Zr4CrC2N3 (I4/mmm)
functional: SevenNet-0 (machine-learned potential)
second-order elastic constant C44: 93.45 GPa
ν (Hill average): 0.283
longitudinal sound velocity vl (polycrystalline): 7.392 km/s
transverse wave speed cT in a polycrystalline solid: 4.064 km/s
Debye temperature (elastic): 588.4 K

AgNaCl2 (R-3m)
functional: PET-MAD-S 1.6 (machine-learned potential)
second-order elastic constant C44: 13.35 GPa
ν (Hill average): 0.356
longitudinal sound velocity vl (polycrystalline): 3.664 km/s
transverse wave speed cT in a polycrystalline solid: 1.730 km/s
Debye temperature (elastic): 207.2 K

SrFeCO2 (P4/mmm)
functional: CHGNet 0.3.0 (machine-learned potential)
second-order elastic constant C44: 33.58 GPa
ν (Hill average): 0.263
longitudinal sound velocity vl (polycrystalline): 5.517 km/s
transverse wave speed cT in a polycrystalline solid: 3.131 km/s
Debye temperature (elastic): 451.3 K

zinc indium sulfide (I-4)
functional: SevenNet-l3i5 (machine-learned potential)
second-order elastic constant C44: 22.98 GPa
ν (Hill average): 0.285
longitudinal sound velocity vl (polycrystalline): 3.724 km/s
transverse wave speed cT in a polycrystalline solid: 2.043 km/s
Debye temperature (elastic): 231.8 K

CsCdAs3O6 (R3)
functional: MACE-MPA-0+D3(BJ) (machine-learned potential)
second-order elastic constant C44: 12.79 GPa
ν (Hill average): 0.362
longitudinal sound velocity vl (polycrystalline): 2.650 km/s
transverse wave speed cT in a polycrystalline solid: 1.232 km/s
Debye temperature (elastic): 151.2 K

Hg2STe (P3m1)
functional: r2SCAN meta-GGA
second-order elastic constant C44: 10.90 GPa
ν (Hill average): 0.369
longitudinal sound velocity vl (polycrystalline): 2.873 km/s
transverse wave speed cT in a polycrystalline solid: 1.310 km/s
Debye temperature (elastic): 140.3 K

CsTlPtCl3Br3 (R3m)
functional: PET-MAD-S 1.6 (machine-learned potential)
second-order elastic constant C44: 4.68 GPa

Pb2CdSeTe2 (P3m1), under 3 GPa
functional: PET-OMAD-S (machine-learned potential)
second-order elastic constant C44: 38.02 GPa
ν (Hill average): 0.323
longitudinal sound velocity vl (polycrystalline): 3.313 km/s
transverse wave speed cT in a polycrystalline solid: 1.693 km/s
Debye temperature (elastic): 186.4 K

Ti (Fm-3m)
functional: revTPSS
second-order elastic constant C44: 66.46 GPa
ν (Hill average): 0.338
longitudinal sound velocity vl (polycrystalline): 6.074 km/s
transverse wave speed cT in a polycrystalline solid: 3.002 km/s
Debye temperature (elastic): 390.8 K
measured: Ti (P63/mmc): Poisson's ratio 0.34 (>99% pure), longitudinal speed of sound 6.1 km/s (298 K); Ti (hcp, P63/mmc): transverse speed of sound 3092 m/s (polycrystal); Ti (phase not stated): Debye temperature 420 K (low temperature limit)

CdAg (Pm-3m)
functional: optB88-vdW
second-order elastic constant C44: 42.44 GPa
ν (Hill average): 0.408

AlAsO4 (I-4)
functional: MACE-MPA-0 (machine-learned potential)
second-order elastic constant C44: 14.84 GPa
ν (Hill average): 0.180
longitudinal sound velocity vl (polycrystalline): 4.161 km/s
transverse wave speed cT in a polycrystalline solid: 2.599 km/s
Debye temperature (elastic): 327.6 K

tantalum phosphide (I41md)
functional: r²SCAN+SOC
second-order elastic constant C44: 120.3 GPa
ν (Hill average): 0.254
longitudinal sound velocity vl (polycrystalline): 5.833 km/s
transverse wave speed cT in a polycrystalline solid: 3.348 km/s
Debye temperature (elastic): 441.5 K

rock salt lanthanum monosulfide
functional: WC
second-order elastic constant C44: 24.29 GPa
ν (Hill average): 0.290
longitudinal sound velocity vl (polycrystalline): 5.133 km/s
transverse wave speed cT in a polycrystalline solid: 2.791 km/s
Debye temperature (elastic): 317.7 K
measured: Debye temperature 276 K (NaCl type, calorimetric, from specific heat at helium temperatures)

InGaSb2 (P3m1)
functional: GGA-PBEsol
remark: doubtful
second-order elastic constant C44: 19.54 GPa
ν (Hill average): 0.277
Vickers hardness HV from an empirical formula: 3.631 GPa
longitudinal sound velocity vl (polycrystalline): 3.721 km/s
transverse wave speed cT in a polycrystalline solid: 2.067 km/s
Debye temperature (elastic): 216.9 K

PtAu (R-3m)
functional: PET-OMAD-S (machine-learned potential)
second-order elastic constant C44: 19.04 GPa
ν (Hill average): 0.417
longitudinal sound velocity vl (polycrystalline): 3.630 km/s
transverse wave speed cT in a polycrystalline solid: 1.373 km/s
Debye temperature (elastic): 184.4 K

molybdenum
functional: GGA-PBE
second-order elastic constant C44: 99.16 GPa
ν (Hill average): 0.304
longitudinal sound velocity vl (polycrystalline): 6.422 km/s
transverse wave speed cT in a polycrystalline solid: 3.408 km/s
Debye temperature (elastic): 451.7 K
measured: C44 110 GPa (bcc, single crystal, 298 K), Poisson's ratio 0.31 (bcc, 298 K), longitudinal speed of sound 6.25 km/s (polycrystal, 295 K), transverse speed of sound 3.569 km/s (cubic, 0 K), Debye temperature 375 K (average value)

Sr2HfNbO6 (P4/mmm)
functional: MACE-MPA-0 (machine-learned potential)
second-order elastic constant C44: 63.42 GPa

Na2Si2O5 (P4/mmm)
functional: SevenNet-l3i5 (machine-learned potential)
remark: doubtful: the cell is unstable against strain in DFT
second-order elastic constant C44: 69.20 GPa
ν (Hill average): 0.197

InBP2 (P-4m2)
functional: MACE-MPA-0 (machine-learned potential)
second-order elastic constant C44: 20.14 GPa
ν (Hill average): 0.371
Vickers hardness HV from an empirical formula: 3.430 GPa
longitudinal sound velocity vl (polycrystalline): 5.056 km/s
transverse wave speed cT in a polycrystalline solid: 2.291 km/s
Debye temperature (elastic): 293.5 K

CdZn3S3Se (P3m1)
functional: PET-MAD-S 1.6+D3(BJ) (machine-learned potential)
second-order elastic constant C44: 21.09 GPa
ν (Hill average): 0.331
longitudinal sound velocity vl (polycrystalline): 4.707 km/s
transverse wave speed cT in a polycrystalline solid: 2.368 km/s
Debye temperature (elastic): 284.9 K

InGa3N4 (P3m1)
functional: GFN1-xTB (tight binding)
second-order elastic constant C44: 36.06 GPa
ν (Hill average): 0.293
Vickers hardness HV from an empirical formula: 6.733 GPa
longitudinal sound velocity vl (polycrystalline): 5.183 km/s
transverse wave speed cT in a polycrystalline solid: 2.806 km/s
Debye temperature (elastic): 387.5 K

InGaAsBi (R3m)
functional: r²SCAN+SOC
second-order elastic constant C44: 20.82 GPa
ν (Hill average): 0.282
longitudinal sound velocity vl (polycrystalline): 3.500 km/s
transverse wave speed cT in a polycrystalline solid: 1.927 km/s
Debye temperature (elastic): 205.2 K

MgGeN2 (P3m1)
functional: GGA-PBE
second-order elastic constant C44: 55.63 GPa
ν (Hill average): 0.267
longitudinal sound velocity vl (polycrystalline): 7.250 km/s
transverse wave speed cT in a polycrystalline solid: 4.088 km/s
Debye temperature (elastic): 586.2 K

PbSrSn2O6 (P4/mmm)
functional: MACE-MPA-0 (machine-learned potential)
second-order elastic constant C44: 76.48 GPa
ν (Hill average): 0.256
longitudinal sound velocity vl (polycrystalline): 5.766 km/s
transverse wave speed cT in a polycrystalline solid: 3.300 km/s
Debye temperature (elastic): 454.1 K

gallium nitride
functional: MACE-MPA-0 (machine-learned potential)
second-order elastic constant C44: 83.61 GPa
ν (Hill average): 0.230
Vickers hardness HV from an empirical formula: 15.41 GPa
longitudinal sound velocity vl (polycrystalline): 6.994 km/s
transverse wave speed cT in a polycrystalline solid: 4.139 km/s
Debye temperature (elastic): 601.8 K
measured: C44 105 GPa (298 K), Poisson's ratio 0.183 (298 K), microindentation hardness 10.2 GPa (wurtzite), longitudinal speed of sound 7.799 km/s (single crystal, average of measured single-crystal elastic constants), transverse speed of sound 4.44 km/s (from the single-crystal elastic constants), Debye temperature 600 K (wurtzite)

WZrS4 (I-4)
functional: MACE-MPA-0 (machine-learned potential)
second-order elastic constant C44: 2.90 GPa
ν (Hill average): 0.413
longitudinal sound velocity vl (polycrystalline): 2.481 km/s
transverse wave speed cT in a polycrystalline solid: 0.957 km/s
Debye temperature (elastic): 108.1 K

Pt2Mg3 (P63/mmc)
functional: PET-OMAD-S (machine-learned potential)
second-order elastic constant C44: 26.65 GPa

copper
functional: revTPSS
second-order elastic constant C44: 106.6 GPa
ν (Hill average): 0.333
longitudinal sound velocity vl (polycrystalline): 5.325 km/s
transverse wave speed cT in a polycrystalline solid: 2.662 km/s
Debye temperature (elastic): 397.4 K
measured: C44 75.4 GPa (cubic, single crystal, 298 K), Poisson's ratio 0.35 (fcc), longitudinal speed of sound 5.01 km/s (approximate), transverse speed of sound 2325 m/s (fcc), Debye temperature 315 K (3-layer polytype, calorimetric, fitted where Cm = half of 3R)

zinc-blende ZnSe (F-43m)
functional: PBE+U
second-order elastic constant C44: 37.90 GPa
ν (Hill average): 0.290
longitudinal sound velocity vl (polycrystalline): 4.272 km/s
transverse wave speed cT in a polycrystalline solid: 2.324 km/s
Debye temperature (elastic): 270.8 K
measured: C44 44.1 GPa (298 K), Poisson's ratio 0.28 (zinc blende), longitudinal speed of sound 4.58 km/s, transverse speed of sound 2.46 km/s, Debye temperature 276 K

RhCoAl2 (P4/mmm)
functional: MACE-MPA-0 (machine-learned potential)
second-order elastic constant C44: 127.4 GPa
ν (Hill average): 0.270
longitudinal sound velocity vl (polycrystalline): 6.938 km/s
transverse wave speed cT in a polycrystalline solid: 3.895 km/s
Debye temperature (elastic): 553.5 K

LaSi2NbO8 (I-4m2)
functional: MACE-MPA-0 (machine-learned potential)
second-order elastic constant C44: 43.64 GPa
ν (Hill average): 0.349
longitudinal sound velocity vl (polycrystalline): 7.077 km/s
transverse wave speed cT in a polycrystalline solid: 3.412 km/s
Debye temperature (elastic): 495.3 K

Ti3CN2 (P-3m1)
functional: GFN1-xTB (tight binding)
second-order elastic constant C44: 108.3 GPa